DFT results

formula	space group	case	method	remark	result	observed
TaAu	#123	(1 0 1)-oriented surface, 11.8 Å thick film	DFT-HSE06	doubtful: it includes the strain energy of another functional's geometry	surface formation energy 1.90 J m-2	-
CaMgZn₂Se₄	#38	-	WC	-	max. Γ phonon freq. (computed cell) 293.2 cm-1	-
ZrTiCo2Ni12	I4/mmm	-	DFT (LDA)	-	MAE per atom (> 0 for easy axis) -0.055 meV/atom; magneto-crystalline anisotropy energy (MAE) per volume (positive values favour an easy axis) -0.811 MJ/m³; orbital part of the moment on the most strongly magnetic element 0.132 μ_B; E_mix (ref. TiCoNi₆ and ZrCoNi₆, both P4/mmm) 3.609 meV/atom; VRH Poisson's ratio 0.321; longitudinal sound velocity v_l (polycrystalline) 6.232 km/s	-
Y₄PdNi	#15	-	AM05	doubtful: it includes the strain energy of another functional's geometry	E_form -0.34 eV atom⁻¹	-
ordered MnMo₀.₅W₀.₅PtNi	#69	-	WC	doubtful: it includes the strain energy of another functional's geometry	E_mix (ref. MnMoPtNi and MnWPtNi, both Pmmm) -0.339 meV/atom	-
ordered In₀.₂₅Al₀.₇₅P₀.₆₂₅As₀.₃₇₅	#156	neutral As antisite on the Al site (site 4 of 6), relative to the pure elements, supercell of 64 atoms	DFT-HSE06	doubtful: it includes the strain energy of another functional's geometry	defect formation enthalpy ΔH_f 2.78 eV	-
CrMo₂C₂	#12	-	DFT-HSE06	-	calculated E_g 0.00 eV	-
Rb₂KTcO₄	#82	(1 0 0)-oriented surface, 9.5 Å thick film	SCAN+rVV10	-	ionization potential 2.99 eV	-
La₄PdRh₃	#8	-	MACE-MPA-0 (machine-learned potential)	-	transverse elastic wave velocity in the polycrystal 1.495 km/s; Debye temperature derived from elastic moduli 173.1 K	-
Heusler MnRu₂Sb	-	-	SCAN	-	density of states N(E) averaged over approximately E_F ± 0.4 eV 0.518 states/eV per atom; degree of spin polarisation around E_F 89.08 %; largest local spin magnetic moment μ_spin 3.648 μ_B	ordered moment 4.4 μB (for Mn, neutron diffraction)
ordered Cs₀.₅Rb₀.₅Te₀.₅Se₀.₅	#156	Sb replacing Te, site fraction 1/9	TM	-	total spin moment m_s of the cell 1 μ_B; largest local spin magnetic moment μ_spin 0.264 μ_B	-
IrPd₅	#187	Zn replacing Pd (site 2 of 3), site fraction 1/45	DFT-r2SCAN	-	unit-cell edge length a 2.742 Å; cell length c 13.63 Å; average of the 12 shortest interatomic distances from the doping site 2.740 Å; relative change in volume per atom -0.228 %	-